Simulation summary

Calculations on orthorhombic gold lead phosphide Au₂PbP₂ [No. 63] (-0.75% biaxial strain in the (010) plane) with DFT-PBE yield a lattice constant a of 3.292 Å, a lattice constant b of 11.58 Å, a lattice constant c of 11.25 Å, a density of 10.28 g/cm³, a mean distance to the nearest neighbour of 2.418 Å and a shortest distance from P to its first shell of neighbours of 2.223 Å. In experiments on Au2PbP2 (Cmcm), a = 3.236, b = 11.371, c = 11.218 Å (X-ray diffraction, on the paper's own axes).
With DFT-PBEsol, we obtain for orthorhombic Pt₂NiAg₂Cu₇ intermetallic [No. 47] (at 16 GPa) a lattice constant a of 3.517 Å, a lattice constant b of 3.707 Å, a lattice constant c of 10.94 Å, a density of 12.91 g/cm³, a mean distance to the nearest neighbour of 2.497 Å and a shortest distance from Ag to its first shell of neighbours of 2.507 Å.
With DFT-PBE, we obtain for tetragonal Mn₈PdSi₂Sb₄ [No. 121] a lattice constant a of 9.827 Å and a lattice constant c of 4.779 Å.
Calculations on trigonal lithium manganese nitride Li₂MnN₂ [No. 164] with DFT-PBEsol yield a lattice constant a of 2.981 Å, a lattice constant c of 5.329 Å, a density of 3.921 g/cm³ and a mean distance to the nearest neighbour of 1.934 Å.
Calculations on nickel with DFT-PBE yield a lattice constant a of 3.518 Å, a density of 8.950 g/cm³, a mean distance to the nearest neighbour of 2.488 Å and a shortest distance from Ni to another atom of 2.488 Å. When it is measured, a = 3.52 Å (cubic, 300 K) and the density is 8.9 g/cm³ (fibre).
Calculations on monoclinic lithium manganese zinc oxide Li₄Mn₃ZnO₈ [No. 12] with PBE+U yield a lattice constant a of 10.12 Å, a lattice constant b of 6.057 Å, a lattice constant c of 6.038 Å and a β of the conventional cell of 125.8 °.
Calculations on tetragonal lead zirconium niobium oxide Pb₂ZrNbO₆ [No. 123] (started as P4/mmm) with DFT-r2SCAN yield a lattice constant a of 4.111 Å, a lattice constant c of 8.227 Å, a density of 8.296 g/cm³, a mean distance to the nearest neighbour of 2.210 Å and a shortest distance from Pb to another atom of 2.906 Å.
Calculations on Na4IrO4 [I4/m] (at 5 GPa) with DFT-PBEsol yield a lattice constant a of 6.910 Å, a lattice constant c of 4.589 Å, a density of 5.277 g/cm³, a mean distance to the nearest neighbour of 2.064 Å, a shortest distance from Na to its first shell of neighbours of 2.263 Å and a longest distance from Na to its first shell of neighbours of 2.362 Å. When Na4IrO4 (tetragonal, I4/m) at ambient pressure is measured, a = 7.184, c = 4.725 Å (300 K, powder XRD).
Calculations on Sc3Co2Ge3 [Cmcm] (+2% biaxial strain in the (001) plane) with DFT-r2SCAN yield a lattice constant a of 4.090 Å, a lattice constant b of 10.05 Å, a lattice constant c of 13.02 Å, a density of 5.843 g/cm³, a mean distance to the nearest neighbour of 2.523 Å and a shortest distance from Ge to its first shell of neighbours of 2.328 Å. Experiment gives Sc3Co2Ge3 (Cmcm) a = 4.078, b = 9.93, c = 13.243 Å (diffraction, on the paper's own axes).
With DFT-PBEsol, we obtain for rhombohedral zinc zirconium hydride ZnZrH₆ [No. 166] a lattice constant a of 3.345 Å, a lattice constant c of 16.51 Å, a density of 5.064 g/cm³, a mean distance to the nearest neighbour of 1.874 Å, a shortest distance from Zn to its first shell of neighbours of 1.724 Å and a longest distance from Zn to its first shell of neighbours of 1.724 Å.
Calculations on Lu4Mn7Ge6 [Im-3m] with DFT-PBE yield a lattice constant a of 8.266 Å.
Calculations on beta-diniobium nitride (-1.2% biaxial strain in the (0001) plane) with DFT (LDA) yield a lattice constant a of 5.173 Å, a lattice constant c of 4.977 Å, a density of 8.629 g/cm³, a mean distance to the nearest neighbour of 2.126 Å, a shortest distance from N to its first shell of neighbours of 2.125 Å and a longest distance from N to its first shell of neighbours of 2.130 Å. In experiments on unstrained Nb2N (P-31m), a = 5.267, c = 4.987 Å. In experiments on unstrained Nb2N (hexagonal close-packed, P63/mmc), the density is 8.31 g/cm³.
With DFT-PBEsol, we obtain for Na2HgGeO4 [Pmm2] (at 3 GPa) a lattice constant a of 2.946 Å, a lattice constant b of 4.266 Å, a lattice constant c of 7.397 Å, a density of 6.846 g/cm³, a mean distance to the nearest neighbour of 2.081 Å and a shortest distance from Na to its first shell of neighbours of 2.147 Å.
Calculations on stishovite (silica) (at 4 GPa) with DFT-PBEsol yield a lattice constant a of 4.172 Å, a lattice constant c of 2.676 Å, a density of 4.285 g/cm³, a mean distance to the nearest neighbour of 1.763 Å, a shortest distance from O to its first shell of neighbours of 1.763 Å and a longest distance from O to its first shell of neighbours of 1.802 Å. In the lab, SiO2 (P42/mnm) at ambient pressure shows a = 4.179, c = 2.665 Å (powder). In the lab, SiO2 (stishovite, P42/mnm) shows a density of 4.29 g/cm³ (quenched, zero pressure).
With DFT-PBEsol, we obtain for a sheet of ordered MoS₀.₅Se₁.₅ a lattice constant a of 3.236 Å, a lattice constant b of 5.600 Å, a mean distance to the nearest neighbour of 2.453 Å and a height between the outermost atoms of 3.381 Å.
With DFT-PBE, we obtain for rhombohedral CoNi₂Cu₂ intermetallic [No. 160] a lattice constant a of 2.508 Å, a lattice constant c of 31.07 Å, a density of 8.931 g/cm³, a mean distance to the nearest neighbour of 2.486 Å, a shortest distance from Ni to its first shell of neighbours of 2.457 Å and a longest distance from Ni to its first shell of neighbours of 2.534 Å.
Calculations on rhombohedral Al₂NP [No. 160] (+2% biaxial strain in the (11-20) plane) with DFT-PBEsol yield a lattice constant a of 3.484 Å, a lattice constant c of 17.79 Å, a density of 2.683 g/cm³, a mean distance to the nearest neighbour of 2.038 Å, a shortest distance from Al to its first shell of neighbours of 1.919 Å and a longest distance from Al to its first shell of neighbours of 2.108 Å.
Calculations on monoclinic ordered Sn₀.₅Ge₀.₅S₀.₂₅Se₀.₅Te₀.₂₅ [No. 6] (at 3 GPa) with rev-vdW-DF2 yield a lattice constant a of 4.399 Å, a lattice constant b of 4.004 Å, a lattice constant c of 22.04 Å, a density of 5.993 g/cm³, a mean distance to the nearest neighbour of 2.643 Å and a shortest distance from Se to its first shell of neighbours of 2.549 Å.
Calculations on monoclinic chromium bismuth molybdenum antimonide CrBiMoSb₃ [No. 6] with DFT-PBEsol yield a lattice constant a of 6.179 Å, a lattice constant b of 3.217 Å, a lattice constant c of 6.972 Å, a density of 8.656 g/cm³, a mean distance to the nearest neighbour of 2.712 Å and a β of the conventional cell of 91.39 °.
Calculations on tetragonal magnesium telluride MgTe₃ [No. 113] with DFT-PBEsol (remark: doubtful) yield a lattice constant a of 7.772 Å.
Calculations on MgSnO2 [P4mm] with r2SCAN+D3(BJ) yield a lattice constant a of 3.815 Å, a lattice constant c of 4.735 Å, a density of 4.218 g/cm³ and a mean distance to the nearest neighbour of 2.035 Å.
With DFT-PBE, we obtain for hexagonal zirconium tungsten carbide ZrWC₂ [No. 187] a lattice constant a of 3.124 Å, a lattice constant c of 5.438 Å, a density of 10.80 g/cm³ and a mean distance to the nearest neighbour of 2.227 Å.
With DFT-r2SCAN, we obtain for wurtz-stannite MgCu₂SiSe₄ (-3% uniaxial strain along [100]) a lattice constant a of 7.711 Å, a lattice constant b of 6.872 Å, a lattice constant c of 6.553 Å, a density of 4.738 g/cm³, a mean distance to the nearest neighbour of 2.351 Å and a shortest distance from Mg to its first shell of neighbours of 2.547 Å. In the lab, MgCu2SiSe4 (Pmn21) shows a = 7.953, b = 6.797, c = 6.507 Å (single crystal, 293 K, single-crystal X-ray diffraction, on the paper's own axes). In the lab, unstrained MgCu2SiSe4 (orthorhombic, Pmn21) shows a density of 4.676 g/cm³ (single crystal, calculated from X-ray cell).
With DFT-PBE, we obtain for a sheet of molybdenum rhenium sulfide MoReS₄ a lattice constant a of 3.139 Å, a lattice constant b of 5.559 Å, a mean distance to the nearest neighbour of 2.396 Å, a height between the outermost atoms of 3.272 Å, a shortest distance from Re to its first shell of neighbours of 2.379 Å and a longest distance from Re to its first shell of neighbours of 2.414 Å.
Calculations on tetragonal ordered CsGeCl₁.₅Br₁.₅ [No. 115] (at 1.5 GPa) with DFT-PBE yield a lattice constant a of 5.394 Å, a lattice constant c of 10.76 Å, a density of 4.017 g/cm³, a mean distance to the nearest neighbour of 2.895 Å, a shortest distance from Cs to its first shell of neighbours of 3.753 Å and a longest distance from Cs to its first shell of neighbours of 3.865 Å.
Calculations on monoclinic ordered Sn₀.₅Ge₀.₅Se₀.₂₅Te₀.₇₅ [No. 8] (+0.75% uniaxial strain along [001]) with DFT-r2SCAN yield a lattice constant a of 14.38 Å, a lattice constant b of 4.273 Å, a lattice constant c of 7.895 Å, a density of 5.930 g/cm³, a mean distance to the nearest neighbour of 2.825 Å and a shortest distance from Ge to its first shell of neighbours of 2.813 Å.
Calculations on Ge2SiC [P3m1] (at 1.5 GPa) with rev-vdW-DF2 yield a lattice constant a of 3.014 Å, a lattice constant c of 8.216 Å, a density of 4.761 g/cm³, a mean distance to the nearest neighbour of 2.057 Å, a shortest distance from C to its first shell of neighbours of 1.845 Å and a longest distance from C to its first shell of neighbours of 2.031 Å.
Calculations on NbWV2O8 [Pmmm] with DFT-PBE yield a lattice constant a of 2.925 Å, a lattice constant b of 6.703 Å, a lattice constant c of 6.777 Å, a density of 6.332 g/cm³ and a mean distance to the nearest neighbour of 1.978 Å.
Calculations on rhombohedral In₄P₂NSb [No. 160] with DFT-r2SCAN yield a lattice constant a of 4.111 Å, a lattice constant c of 41.19 Å, a density of 5.429 g/cm³, a mean distance to the nearest neighbour of 2.443 Å, a shortest distance from P to its first shell of neighbours of 2.507 Å and a longest distance from P to its first shell of neighbours of 2.585 Å.
With DFT-PBE, we obtain for orthorhombic strontium copper indium oxide Sr₂Cu₃InO₇ [No. 47] (-1% uniaxial strain along [001]) a lattice constant a of 3.674 Å, a lattice constant b of 3.895 Å, a lattice constant c of 11.43 Å, a density of 6.016 g/cm³, a mean distance to the nearest neighbour of 2.053 Å and a shortest distance from In to its first shell of neighbours of 2.326 Å.
Calculations on rhombohedral HfSiC₂ [No. 160] (+1.5% biaxial strain in the (0001) plane) with DFT-PBE yield a lattice constant a of 3.360 Å, a lattice constant c of 16.66 Å, a density of 7.055 g/cm³, a mean distance to the nearest neighbour of 1.985 Å, a shortest distance from Hf to its first shell of neighbours of 2.120 Å and a longest distance from Hf to its first shell of neighbours of 2.216 Å.
Calculations on orthorhombic hafnium molybdenum silicide HfMoSi [No. 62] with DFT-PBEsol yield a lattice constant a of 6.902 Å, a lattice constant b of 3.455 Å, a lattice constant c of 8.136 Å, a density of 10.36 g/cm³ and a mean distance to the nearest neighbour of 2.566 Å.